DFT results

SnPbCs₂I₆ (P4/mmm) | r²SCAN+rVV10 | computed energy gap 0.79 eV [expt.: CsPb0.5Sn0.5I3 (alloy, Pnma): band gap 1.34 eV (film, optical absorption)]
Ti₂CO (R3̄m), +2% biaxial strain parallel to (112̄0) | LAK | computed energy gap 0.00 eV
GaInPSb (I4̄m2) | PBEsol+D3 | computed energy gap 0.00 eV
Cd2SnGeO6 (R3), at 4 GPa | PBE+D3 | computed energy gap 1.49 eV
Ag₂AuIrLu₄ (R3̄m), ε = -3.6% along [0001], all other strain components zero | revPBE | computed energy gap 0.00 eV
GeSc₂Se₄, sheet | HSE06 | computed energy gap 0.54 eV
clinoenstatite-type MgGeO₃, ε_[001] = +2.4%, uniaxial | HSE06@PBE | computed energy gap 4.41 eV [expt.: unstrained MgGeO3 (Pbca): optical gap 5.68 eV (polycrystal, 295 K, diffuse reflectance)]
MoNbN₂ (P3̄m1), +2.4% biaxial strain parallel to (101̄0) | PBE | computed energy gap 0.00 eV